At the r²SCAN+rVV10 level, RhPd3Cs2Te6 (space group R-3m, rhombohedral) shows an average volume per atom of 32.2 Å³ per atom.
According to r²SCANh, Y4BiTa11O36 (space group P-1) has an average volume per atom of 12.4 Å³ per atom.
At the HSE level, WNdLaO6 (space group I41cd, tetragonal) (remark: 4f levels left out) shows a theoretical band-gap energy of 4.51 eV.
At the HSE level, hexagonal GaInO3 (space group P63/mmc, hexagonal) shows an average volume per atom of 11.5 Å³ per atom. In the lab, it shows a volume of 11.42 Å³/atom (diffraction).
At the r²SCAN level, In5LiSe8 (space group R-3m, rhombohedral) shows a theoretical band-gap energy of 0.36 eV.
According to r²SCAN, Ga2Hg3S6 (space group P21, monoclinic) has an optical dielectric constant calculated with r2SCAN of 6.66.
At the GGA-PBEsol level, the (100) facet of V5Se8 (space group P-1, triclinic) shows a specific surface energy of 0.40 J m-2.
According to DD-r²SCANH with spin-orbit coupling, Bi2CaO6 (space group P-31m, trigonal) has a theoretical band-gap energy of 3.54 eV.
At the r²SCAN level, the (110) surface of GdMoN3 (space group C2/c) shows an E_vac − E_VBM of 5.28 eV.
At the r²SCAN level, RuY3O7 (space group C2221, orthorhombic) shows a bulk elastic modulus of 148 GPa.
According to r²SCAN, RbHfAsSe (space group Pmmn) has a bulk elastic modulus of 31 GPa.
According to r²SCAN, the (010) surface of Fe5GeSi2 (space group Cmcm) has a work function of 4.88 eV.